DFT results

With PBEsol, we obtain for an ultrathin sheet of PbSb₂Te₄ an E_vac − E_CBM of 4.35 eV.
Calculations on the indium sodium selenide InNaSe (space group P4/mmm, #123) with PBE yield a V/N of 31.9 Å³/atom.
Calculations on the vanadium molybdenum oxide VMoO₅ (space group I4mm, #107) with PET-OMat-S (machine-learned potential) yield a V/N of 17.1 Å³/atom. When VMoO5 (P4/n) is measured, the volume is 13.30 Å³/atom (diffraction).
With PET-OMAD-S (machine-learned potential), we obtain for the gallium aluminum arsenide Ga₂AlAs₃ (space group Imm2, #44) (+3% strain applied along the [010] axis) a V/N of 23.1 Å³/atom.